Computed values

With SevenNet-0 (machine-learned potential), we obtain for Co$_2$MoHfSi$_2$ (Pmc2$_1$, No. 26) a G$_{VRH}$ of 58.04 GPa and a Hill Young's modulus E$_H$ of 160.2 GPa.
With Stillinger-Weber (force field), we obtain for Hg3ZnTe4 (P-4m2) a G$_{VRH}$ of 15.45 GPa, a Hill Young's modulus E$_H$ of 41.56 GPa, a C11 of 70.07 GPa, a C12 of 29.38 GPa, a C13 of 36.13 GPa and a C33 of 59.98 GPa.
Calculations on Sn$_4$S$_5$Se$_2$Te (Cm, No. 8) with PET-MAD-S 1.6 (machine-learned potential) yield a G$_{VRH}$ of 23.20 GPa, a Hill Young's modulus E$_H$ of 58.93 GPa, a Hill-averaged Poisson ratio of 0.270, a longitudinal sound speed in the polycrystalline material of 3.861 km/s, a shear sound speed (polycrystalline) of 2.168 km/s and a Debye temperature from elastic constants of 243.1 K.
With EAM (force field), we obtain for AgTiCo$_2$ (Pmm2, No. 25) (remark: doubtful: it relaxed to a cell whose proportions differ from the given one's by over 8%) a G$_{VRH}$ of 46.08 GPa, a Hill Young's modulus E$_H$ of 124.3 GPa, a Hill-averaged Poisson ratio of 0.348, a longitudinal sound speed in the polycrystalline material of 5.022 km/s, a shear sound speed (polycrystalline) of 2.423 km/s and a Debye temperature from elastic constants of 332.7 K.
Calculations on SnNiS$_2$ (P$\bar{3}$m1, No. 164) with MACE-MPA-0 (machine-learned potential) yield a G$_{VRH}$ of 13.36 GPa, a Hill Young's modulus E$_H$ of 37.85 GPa, a C11 of 92.12 GPa, a C12 of 53.03 GPa, a C13 of 72.44 GPa and a C33 of 135.6 GPa.
With DFT (PBEsol), we obtain for SnMgCSe (R3m, No. 160) a G$_{VRH}$ of 15.79 GPa, a Hill Young's modulus E$_H$ of 42.86 GPa, a C11 of 91.77 GPa, a C12 of 45.19 GPa, a C13 of 23.02 GPa and a C33 of 87.29 GPa.
Calculations on As$_2$FeAlO$_6$ (R3m, No. 160) with PET-OMat-S (machine-learned potential) yield a G$_{VRH}$ of 30.75 GPa and a Hill Young's modulus E$_H$ of 82.86 GPa.
With GFN1-xTB (tight binding), we obtain for diamond (C) a G$_{VRH}$ of 508.3 GPa, a Hill Young's modulus E$_H$ of 1156 GPa, a C11 of 1068 GPa, a C12 of 261.2 GPa, a C44 of 593.3 GPa and a Hill-averaged Poisson ratio of 0.137. In the lab, it shows a shear modulus of 533.4 GPa (diamond), a Young's modulus of 1000 GPa (diamond, type IIa), a C11 of 1080 GPa (diamond), a C12 of 125 GPa (diamond, 300 K), a C44 of 577 GPa (cubic, single crystal) and a Poisson's ratio of 0.0691 (single crystal).
Calculations on NiPtGe (P6$_3$/mmc, No. 194) with SevenNet-l3i5 (machine-learned potential) yield a G$_{VRH}$ of 32.87 GPa, a Hill Young's modulus E$_H$ of 93.01 GPa, a C11 of 263.2 GPa, a C12 of 182.2 GPa, a C13 of 148.4 GPa and a C33 of 197.0 GPa.
With rSCAN, we obtain for rock-salt PbTe (Fm-3m) a G$_{VRH}$ of 26.39 GPa, a Hill Young's modulus E$_H$ of 65.42 GPa, a C11 of 113.7 GPa, a C12 of 5.94 GPa, a C44 of 15.65 GPa and a Hill-averaged Poisson ratio of 0.239. Experiment gives it a shear modulus of 22 GPa (cubic, 293 K, polycrystal average from single-crystal data), a Young's modulus of 56 GPa (cubic, polycrystal, 293 K, isotropic average from single-crystal data), a C11 of 107.2 GPa (302 K, ultrasonic pulse-echo), a C12 of 7 GPa (single crystal, 300 K), a C44 of 13 GPa (302 K, ultrasonic pulse-echo) and a Poisson's ratio of 0.26.
With PET-OMat-S (machine-learned potential), we obtain for LiSbTe$_2$ (Fd$\bar{3}$m, No. 227) a G$_{VRH}$ of 17.82 GPa, a Hill Young's modulus E$_H$ of 45.41 GPa, a maximum zone-centre phonon frequency ω$_{max}$ of the modelled cell of 207.3 cm⁻¹, a total energy with respect to the R$\bar{3}$m-ordered phase of 0.194 meV/atom, a Hill-averaged Poisson ratio of 0.274 and a longitudinal sound speed in the polycrystalline material of 3.216 km/s.
With SevenNet-l3i5 (machine-learned potential), we obtain for wurtzite InP a G$_{VRH}$ of 35.39 GPa, a Hill Young's modulus E$_H$ of 88.80 GPa, a C11 of 111.9 GPa, a C12 of 37.53 GPa, a C13 of 33.63 GPa and a C33 of 109.3 GPa. Experimentally, InP (F-43m) has a shear modulus of 34.3 GPa (isotropic average of measured elastic constants). Experimentally, InP (zincblende, F-43m) has a Young's modulus of 92 GPa (single crystal, 300 K, any direction within (111) plane, derived from measured elastic constants, ultrasound velocity).
Calculations on Mo$_4$Ti$_4$C$_5$ (Cm, No. 8) with PET-OMAD-S (machine-learned potential) yield a G$_{VRH}$ of 110.5 GPa and a Hill Young's modulus E$_H$ of 283.3 GPa.
Calculations on Sn$_3$Si$_5$ (P3m1, No. 156) with PET-OMAD-S (machine-learned potential) yield a G$_{VRH}$ of 27.86 GPa, a Hill Young's modulus E$_H$ of 72.81 GPa, a C11 of 96.62 GPa, a C12 of 45.79 GPa, a C13 of 38.33 GPa and a C33 of 130.3 GPa.
Calculations on Zn$_6$SSe$_5$ (P3m1, No. 156) with PET-MAD-S 1.6 (machine-learned potential) yield a G$_{VRH}$ of 29.58 GPa, a Hill Young's modulus E$_H$ of 76.70 GPa, a C11 of 104.5 GPa, a C12 of 45.41 GPa, a C13 of 35.65 GPa and a C33 of 122.8 GPa.
Calculations on Ni$_2$Pt$_3$PdFe$_2$ (Pmmm, No. 47) with EAM (force field) yield a G$_{VRH}$ of 54.13 GPa, a Hill Young's modulus E$_H$ of 149.2 GPa, a Hill-averaged Poisson ratio of 0.378, a longitudinal sound speed in the polycrystalline material of 4.302 km/s, a shear sound speed (polycrystalline) of 1.903 km/s and a Debye temperature from elastic constants of 273.5 K.
Calculations on Ni$_3$PdSi$_4$ (Pm, No. 6) with GFN1-xTB (tight binding) (remark: doubtful: it relaxed to a cell whose proportions differ from the given one's by over 8%) yield a G$_{VRH}$ of 28.24 GPa and a Hill Young's modulus E$_H$ of 77.50 GPa.
Calculations on AlSc$_2$Y$_2$N$_5$ (R$\bar{3}$m, No. 166) with MACE-MPA-0+D3(BJ) (machine-learned potential) yield a G$_{VRH}$ of 130.0 GPa, a Hill Young's modulus E$_H$ of 317.2 GPa, a C11 of 355.7 GPa, a C12 of 111.0 GPa, a C13 of 88.10 GPa and a C33 of 416.7 GPa.
Calculations on NiCoAlNb (Pmmm, No. 47) with PET-OMat-S (machine-learned potential) yield a G$_{VRH}$ of 53.95 GPa, a Hill Young's modulus E$_H$ of 146.8 GPa, a Hill-averaged Poisson ratio of 0.361, a longitudinal sound speed in the polycrystalline material of 5.797 km/s, a shear sound speed (polycrystalline) of 2.706 km/s and a Debye temperature from elastic constants of 382.1 K.
Calculations on MgO (F$\bar{4}$3m, No. 216) (fixed ZnO cell) with DFT-LDA yield a G$_{VRH}$ of 46.40 GPa, a Hill Young's modulus E$_H$ of 125.3 GPa, a C11 of 164.4 GPa, a C12 of 127.0 GPa and a C44 of 83.81 GPa. Experiment gives unstrained MgO (Fm-3m) a Young's modulus of 310 GPa (ceramic, 298 K). Experiment gives unstrained MgO (periclase, Fm-3m) a shear modulus of 130.8 GPa (single crystal, 298 K, Hill average from single-crystal moduli).
Calculations on Fe$_2$LaAlO$_6$ (R3, No. 146) with PET-OMat-S (machine-learned potential) yield a G$_{VRH}$ of 66.15 GPa, a Hill Young's modulus E$_H$ of 173.8 GPa, a C11 of 281.1 GPa, a C12 of 122.8 GPa, a C13 of 91.83 GPa and a C33 of 235.6 GPa.
Calculations on AlGa$_2$InSb$_4$ (Pm, No. 6) with PET-OMAD-S (machine-learned potential) yield a G$_{VRH}$ of 25.48 GPa, a Hill Young's modulus E$_H$ of 64.98 GPa, a Hill-averaged Poisson ratio of 0.275, a calculated Vickers hardness (empirical relation) of 3.847 GPa, a longitudinal sound speed in the polycrystalline material of 3.940 km/s and a shear sound speed (polycrystalline) of 2.194 km/s.
With MACE-MPA-0 (machine-learned potential), we obtain for Zr$_4$C$_3$N (Pm$\bar{3}$m, No. 221) (fixed Ti$_4$C$_3$N cell) a G$_{VRH}$ of 231.9 GPa, a Hill Young's modulus E$_H$ of 614.6 GPa, a C11 of 1193 GPa, a C12 of 281.5 GPa and a C44 of 142.2 GPa.
Calculations on B1 LiCl with MACE-MPA-0 (machine-learned potential) yield a G$_{VRH}$ of 21.77 GPa, a Hill Young's modulus E$_H$ of 55.27 GPa, a C11 of 61.72 GPa, a C12 of 29.07 GPa, a C44 of 26.40 GPa and a Hill-averaged Poisson ratio of 0.269. Measurements on it find a shear modulus of 19.23 GPa (NaCl structure, polycrystal, 298 K, Voigt-Reuss-Hill average of single-crystal constants, from single-crystal elastic constants), a Young's modulus of 47.97 GPa (NaCl structure, polycrystal, 298 K, Voigt-Reuss-Hill average of single-crystal constants, from single-crystal elastic constants), a C11 of 49.4 GPa (rock-salt, single crystal, 298 K), a C12 of 22.8 GPa (rock-salt, single crystal, 298 K), a C44 of 24.95 GPa (single crystal, 295 K) and a Poisson's ratio of 0.248 (NaCl structure, polycrystal, 298 K, Voigt-Reuss-Hill average of single-crystal constants, from single-crystal elastic constants).